Benchmark for MgCe2Cu2 (P4/mbm)

### Lattice constant a
| source | value | notes |
|---|---|---|
| lab | 7.874 Å | X-ray diffraction |
| PBEsol | 7.687 Å | calculated |

### Lattice constant c
| source | value | notes |
|---|---|---|
| lab | 3.872 Å | X-ray diffraction |
| PBEsol | 3.597 Å | calculated |